Calculated properties

PBEsol+SOC gives TiVC2 in P4/mmm, tetragonal a N(E) within ~0.2 eV of E_F of 0.407 states/eV per atom and an average electron speed at the Fermi level of 4.463 10⁵ m/s. PET-OMAD-S (machine-learned potential) gives CaCN2 in R-3m, rhombohedral (remark: without LO-TO splitting) a maximum zone-center phonon frequency (no LO-TO splitting) of 2043 1/cm. Measurements on CaCN2 (R-3m) find a highest zone-centre phonon of 2031 cm⁻¹ (powder, IR absorption). DFT-PBEsol gives TaVN in P3m1, trigonal (cell parameters taken from TaVC) an ab-plane electron-phonon resistivity at 300 K of 16.89 micro-ohm cm, a c-axis electron-phonon resistivity at 300 K of 14.35 micro-ohm cm, an EPC constant λ of 0.373 and an average distance an electron travels between collisions at 300 K of 6.574 nm. optB88-vdW predicts that B1 SrS has an electron effective mass m* of 0.40 mₑ. DFT-PBEsol predicts that YLi2B2C in I4/mmm, tetragonal has a N(E) within ~0.2 eV of E_F of 0.314 states/eV per atom, a Drude plasma energy ħω_p averaged over directions of 4.018 eV, an unscreened plasma energy in the basal plane of 4.538 eV, an unscreened plasma frequency along c of 2.690 eV, a direction-averaged ρλ of 16.31 10⁻¹⁶ Ω m² and a basal-plane ρλ of 12.99 10⁻¹⁶ Ω m². PET-OMat-S (machine-learned potential) predicts that rock-salt ScP in Fm-3m has a G_H of 59.37 GPa, an E_Hill of 146.3 GPa, a C11 of 207.3 GPa, a C12 of 33.14 GPa, a C44 of 45.73 GPa and a Voigt-Reuss-Hill Poisson ratio ν_VRH of 0.233. DFT-PBEsol predicts that InBN2 in P-4m2, tetragonal (-2% isotropic strain within the (001) plane) has a cell parameter a of 2.860 angstrom, a c-axis length of 4.719 angstrom, a D_calc of 6.607 g/cm^3, a mean nearest-neighbour distance of 1.760 angstrom, a min. In–1NN distance of 2.109 angstrom and a longest In–X distance (X = first-shell neighbor) of 2.109 angstrom. r2SCAN+rVV10 gives hexagonal close-packed Lu a cell volume per atom of 28.7 Å3/atom. In the lab, it shows a volume of 29.50 Å³/atom (diffraction). LDA (VWN) predicts that TaNbN2 in P-6m2 has a N(E) within ~0.2 eV of E_F of 0.084 states/eV per atom. DFT-PBE predicts that TiGa2 in I4/mmm, tetragonal has a formation enthalpy of -0.21 eV atom⁻¹. DFT-PBEsol predicts that wurtzite ZnO (+1.2% isotropic strain within the (0001) plane) has a cell volume per atom of 12.0 Å3/atom. Experiment gives unstrained ZnO (P63mc) a volume of 11.90 Å³/atom (293 K, diffraction). DFT-r2SCAN gives AgCuIn2 in P3m1, trigonal a D_calc of 8.419 g/cm^3, a mean nearest-neighbour distance of 2.740 angstrom, a cell parameter a of 3.214 angstrom, a c-axis length of 8.840 angstrom and a mean distance d_avg of the 12 nearest atoms from the In site of 3.130 angstrom.